Ruddlesden–Popper bilayer strontium ruthenate (space group #139), +5.4% shear strain between [110] and [001]
functional: DFT (r2SCAN)
magnetization M: 0.3 Bohr magnetons per atom

Sc4Co2Cu (space group R-3m)
functional: hybrid DFT (HSE06)
calculated band-gap energy: 0.0 eV

Ba6SSe3Te2 (space group C2/m), -1.6% biaxial strain in the (100) plane
functional: WC
calculated band-gap energy: 1.9 eV

Ca3 Mg1 Mo4 O16 (space group #5)
functional: DFT (r2SCAN)
remark: doubtful
hole conductivity effective mass (directional harmonic mean): 3.662 m₀

Au1 Nb3 Ta2 (space group #65)
functional: PBEsol+DMFT
largest long-lived d-shell local moment in the paramagnetic state: 0.150 Bohr magnetons
maximum equal-time d-shell moment: 1.760 Bohr magnetons
quasiparticle mass enhancement: 1.079

Li2CrBr4 (space group C2/m), +1.6% biaxial strain in the (010) plane
functional: DFT (r2SCAN)
V/N: 24 Å³ per atom

Al7 As1 P2 Sb4 (space group #160)
functional: GW (G0W0@HSE06)
calculated minimum direct band gap: 1.435 eV

beta-beryllia, +3% biaxial strain in the (100) plane, other dimensions held
functional: hybrid DFT (HSE06)
effective mass of electrons: 0.54 m₀

O9 P2 Ti2 (space group #14), +1.6% uniaxial strain along [010]
functional: DFT (PBEsol)
V/N: 16 Å³ per atom
lab value: unstrained O9 P2 Ti2 (P-1): volume = 14.88 Å³/atom (diffraction)

C₁₀H₄N₂S₂ (space group #2), +1% biaxial strain in the (010) plane, other dimensions held
functional: HSE06+D3
remark: doubtful
effective mass of electrons: 2.41 m₀

Mo3 Se5 Te3 Ti1 (space group #8)
functional: r²SCAN+D3(BJ)
E_form: -0.6 eV/atom

Fe1 Ni1 (space group #51), on the lattice of FePd
functional: DFT (LDA)
magnetization M: 1.7 Bohr magnetons per atom
lab value: unstrained Fe0.5Ni0.5 (alloy, Fm-3m): saturation moment per atom = 1.56 μB (single crystal, 300 K, disordered, volume magnetization)

Ir9 Pt1 (space group #187)
functional: MACE-MPA-0 (machine-learned potential)
K0: 365 GPa

Ge1 Pd2 (space group #129)
functional: DFT (LDA)
remark: doubtful: it includes the strain energy of another functional's geometry
total-energy difference E − E_P6̄2m: 60.75 meV per atom

cassiterite (stannic oxide), -1.5% biaxial strain in the (100) plane
functional: r²SCAN+rVV10
hole conductivity effective mass (directional harmonic mean): 1.488 m₀
strain energy per atom: 4.776 meV per atom
average of the two in-plane principal stresses (tension taken as positive): -4.249 GPa

C14H12O8S4 (space group P-1), +0.5% uniaxial strain along [001]
functional: r²SCAN+D4
hole conductivity effective mass (directional harmonic mean): 2.243 m₀

Al1 Ir7 (space group #139)
functional: SevenNet-l3i5 (machine-learned potential)
lowest zone-center optical phonon frequency (negative if imaginary): 81.68 cm^-1

K1 O6 Pb1 Ta2 (space group #225)
functional: DFT (r2SCAN)
E_form: -2.6 eV/atom

Ba2 Fe1 O6 Pt1 (space group #225), -0.8% biaxial strain in the (110) plane
functional: MACE-MPA-0 (machine-learned potential)
strain energy per atom: 1.447 meV per atom
average of the two in-plane principal stresses (tension taken as positive): -2.181 GPa

ordered MgS₀.₆Te₀.₄ (space group #71)
functional: DFT (r2SCAN)
E_form: -1.3 eV/atom

Ca1 In2 Rh1 (space group #63)
functional: DFT (PBEsol)
density of states within about 0.2 eV of the Fermi energy: 0.495 states/eV per atom

Sn1 Te10 Zr4 (space group #12)
functional: DFT (LDA)
density of states within about 0.4 eV of the Fermi energy: 0.359 states/eV per atom

C3 N2 V1 Zr4 (space group #166)
functional: DFT (r2SCAN)
V/N: 12 Å³ per atom

Mo1 Rh1 Ti2 (space group #225)
functional: PET-OMat-S (machine-learned potential)
V/N: 15 Å³ per atom

In2PAs (space group R-3m)
functional: optB88-vdW
calculated band-gap energy: 0.0 eV

Cu2 Hg1 Se4 Si1 (space group #121)
functional: DFT (r2SCAN)
E_form: -0.4 eV/atom

SrSc2S3O (space group Cmc21)
functional: hybrid DFT (HSE06)
unit cell dimension a: 3.632 Å
cell length b: 11.75 Å
cell parameter along the c axis: 12.84 Å
mass density: 3.511 g/cc
average nearest-neighbour interatomic distance: 2.405 Å
shortest bond length from Sr to its first coordination sphere: 2.887 Å

PbFe4As10O22 (space group P-1), +0.5% biaxial strain in the (001) plane
functional: HISS
remark: not the ground state
maximum local spin moment: 4.273 Bohr magnetons

Lu2 O12 Pb2 W2 Zn1 (space group #148)
functional: DFT (PBEsol)
mass density: 9.809 g/cc
average nearest-neighbour interatomic distance: 2.023 Å
unit cell dimension a: 5.557 Å
cell parameter along the c axis: 26.38 Å
mean Lu-site bond distance (CN = 9): 2.443 Å

XeF3 (space group P21/c)
functional: rVV10
calculated band-gap energy: 2.6 eV

Be2 Ir1 O6 Zn1 (space group #148)
functional: DFT (PBEsol)
density of states within about 0.2 eV of the Fermi energy: 0.586 states/eV per atom
spin polarization P close to the Fermi level: -15.54 %
maximum local spin moment: 0.558 Bohr magnetons

Fe5 Ir1 (space group #65)
functional: DFT (PBEsol)
maximum distance from Ir to its first-shell neighbors: 2.502 Å